DFT results

When WSeS (tungsten sulfoselenide) [No. 12] is calculated with PBE0@PBE, the calculated band gap is 1.95 eV. Experimentally, WSeS (P3m1) has an optical gap of 1.9 eV (film, 1 layer, 0 K, photoluminescence).
When the (100) face of Ni6SiSe2 [No. 107] (7.1 Å film) is calculated with PBEsol, the surface energy is 1.45 J/m².